Computed values

According to PET-OMat-S (machine-learned potential), ordered Sc0.5In0.5N (Pmm2, #25) has a lowest optical phonon frequency at Γ (imaginary shown as negative) of 89.74 cm-1, a mean κ_lat (T = 300 K) of 7.431 W m-1 K-1 and a mean κ_lat of the monoisotopic crystal at T = 300 K of 7.435 W m-1 K-1.
At the DFT (LDA) level, NbVS3Te (P3m1) shows a net magnetization of 0.08 μB per atom.
According to DFT-r2SCAN, Al2GaP2As (Imm2, #44) has a mean atomic volume of 21.2 Å^3/atom.
According to DFT-r2SCAN, NaSe (Cmce, #64) (remark: doubtful: it relaxed to a cell whose proportions differ from the given one's by over 8%) has a lowest optical phonon frequency at Γ (imaginary shown as negative) of 42.93 cm-1, an average high-frequency dielectric constant of 4.896 and a directionally averaged long-wavelength refractive index of 2.213.
At the SevenNet-0 (machine-learned potential) level, ZnPdY4 (P4/mmm, #123) shows a heat of formation of -0.43 eV atom⁻¹.
At the DFT-PBEsol level, Co2LaSiGe (I4mm, #107) shows a heat of formation of -0.71 eV atom⁻¹.
According to DFT (LDA), Tl4As3Bi (P-43m, #215) has a lowest optical phonon frequency at Γ (imaginary shown as negative) of 19.08 cm-1.
According to DFT-r2SCAN, half-Heusler PdTiGe (ε_biax = -1.5% in the (110) plane) (remark: without LO-TO splitting) has a top zone-centre optical mode of 260 cm-1.
At the DFT-HSE06 level, Sr2NiCuSb2 (P-6m2) (-2.4% biaxial strain in the (0001) plane) shows a calculated bandgap of 0.00 eV.
According to SevenNet-l3i5 (machine-learned potential), Rh2SrB2N (I4/mmm, #139) has an elastic tensor component C44 of 49.56 GPa, a Poisson's ratio νH in the Hill approximation of 0.351, a longitudinal acoustic velocity (polycrystalline average) of 5.721 km s⁻¹, a vt (polycrystal) of 2.738 km s⁻¹ and a Debye temperature from elastic constants of 389.2 K.
According to PBEsol+DMFT, Ti2CaN3 (Immm, #71) has a largest lasting magnetic moment of any d shell in the paramagnetic regime of 0.087 μB, a largest equal-time local magnetic moment of any d shell of 1.384 μB and a mass enhancement m*/m of 1.134.
At the PET-OMat-S (machine-learned potential) level, Ga2Cd2CaN4 (Cm, #8) shows an incompressibility of 106 GPa.
According to DFT-PBEsol, NiTi2Si (P4/mmm, #123) has a mean atomic volume of 13.4 Å^3/atom.
According to DFT (LDA), ordered ZnS0.75Te0.25 (R3m, #160) has a mean atomic volume of 21.1 Å^3/atom.
At the DFT-r2SCAN level, NaTlSSe (I212121) shows a mh* (harmonic average over directions) of 0.551 m_0.
At the DFT-PBEsol level, InGaPoSe2 (Cc) shows an incompressibility of 18 GPa.
At the DFT-PBEsol level, TlKO2 (P-3m1, #164) (remark: doubtful) shows a static k value of 13.6.
According to DFT (LDA), Cs5H3F2 (C2/m) (+2.4% biaxial strain in the (001) plane, other dimensions held) has a strain energy per atom of 4.735 meV per atom and an avg. in-plane stress (+ = tension) of 1.141 GPa.
At the DFT-PBEsol level, AlKSbH (R3m, #160) (ε_biax = +1% in the (0001) plane) shows a strain energy per atom of 1.261 meV per atom and an avg. in-plane stress (+ = tension) of 0.816 GPa.
At the PET-OMat-S (machine-learned potential) level, VTi2Si3 (Amm2, #38) (ε_biax = -1.6% in the (100) plane) (remark: without LO-TO splitting) shows a top zone-centre optical mode of 394 cm-1.
According to DFT-r2SCAN, ZnNb (P21/m, #11) has a density ρ of 8.233 g/cm3, a mean nearest-neighbor separation of 2.718 Å, a unit-cell parameter a of 2.834 Å, a unit cell dimension b of 4.514 Å, a c of 5.005 Å and an angle between the a and c axes of the conventional cell of 94.18 degrees.
Experimentally, SnPd2Y (Fm-3m) at ambient pressure has a volume of 18.96 Å³/atom (diffraction). According to AM05, L21 SnPd2Y (under 7.5 GPa) has a mean atomic volume of 17.8 Å^3/atom.
At the DFT-HSE06 level, Sc2SbTe (R-3m, #166) (remark: doubtful: it includes the strain energy of another functional's geometry) shows a heat of formation of -1.23 eV atom⁻¹.
According to DFT-r2SCAN, CrBi2CuO6 (C2/m, #12) has a calculated bandgap of 0.00 eV.
At the DFT-HSE06 level, In2K3Br5 (I4/mmm, #139) (applied [110]–[001] shear of +3.38%) (remark: without LO-TO splitting) shows a top zone-centre optical mode of 133 cm-1.
At the DFT-r2SCAN level, CrB-type TaB (ε_biax = +0.8% in the (001) plane) (remark: without LO-TO splitting) shows a top zone-centre optical mode of 622 cm-1.
According to EAM (force field), AuTa (P4/nmm, #129) (remark: doubtful: it relaxed to a cell whose proportions differ from the given one's by over 8%) has a lowest optical phonon frequency at Γ (imaginary shown as negative) of 44.90 cm-1.
According to PET-OMAD-S (machine-learned potential), Al2Sc2InYN6 (Cm, #8) has a mean atomic volume of 11.0 Å^3/atom.
According to DFT-PBEsol, Cd6SeSTe4 (C2, #5) (remark: doubtful: it relaxed to a cell whose proportions differ from the given one's by over 8%; without LO-TO splitting) has a top zone-centre optical mode of 258 cm-1.
In the lab, Pd3Ti2 (Cmcm) shows a volume of 15.33 Å³/atom (diffraction). According to DFT (LDA), Pd3Ti2 (C2/m, #12) has a mean atomic volume of 14.5 Å^3/atom.
At the PET-OMAD-S (machine-learned potential) level, RuTaC (P-62m, #189) shows a lowest optical phonon frequency at Γ (imaginary shown as negative) of 116.7 cm-1.
According to PET-MAD-S 1.6 (machine-learned potential), B19 PtMo (uniaxial strain ε = -0.5% along [001]) (remark: without LO-TO splitting) has a top zone-centre optical mode of 219 cm-1.